Calculated properties

Calculations on Sr2HfZrSb4 (space group P2/m, no. 10) with r2SCAN meta-GGA yield a mean atomic volume of 30.3 A^3/atom. Calculations on CuAg3In4Te8 (space group Cm, no. 8) with r2SCAN meta-GGA yield a mean atomic volume of 33.3 A^3/atom. Calculations on In3Al2Sb5 (space group Imm2, no. 44) with r2SCAN meta-GGA yield a mean atomic volume of 32.7 A^3/atom. With EAM (force field), we obtain for AgCu3 (space group P4/mmm, no. 123) a mean atomic volume of 13.2 A^3/atom. Calculations on AgTaS3 (space group Cmcm, no. 63) with r2SCAN meta-GGA yield a mean atomic volume of 18.6 A^3/atom. In experiments on it, the volume is 18.39 Å³/atom (diffraction). With DFT-LDA, we obtain for Cu2Ag2Al3 (space group P1) a mean atomic volume of 14.1 A^3/atom. Calculations on Sc10SnSiSe8 (space group P4/m, no. 83) with DFT (PBEsol) yield a mean atomic volume of 20.2 A^3/atom. With r2SCAN meta-GGA, we obtain for V4Pt (space group R-3m, no. 166) a mean atomic volume of 13.5 A^3/atom. Calculations on MnRh2Pd6 (space group C2/m, no. 12) with DFT (PBEsol) (remark: not the ground state) yield a mean atomic volume of 14.1 A^3/atom. Calculations on Ti4Mn2Rh4Au2AlGa3 (space group Fmm2, no. 42) with PET-OMat-S (machine-learned potential) yield a mean atomic volume of 14.5 A^3/atom. Calculations on Li2TlAsSe2S2 (space group Fmm2, no. 42) with DFT (PBEsol) yield a mean atomic volume of 22.8 A^3/atom. Calculations on FeCoPt4Ni6 (space group Immm, no. 71) with EAM (force field) yield a mean atomic volume of 11.9 A^3/atom.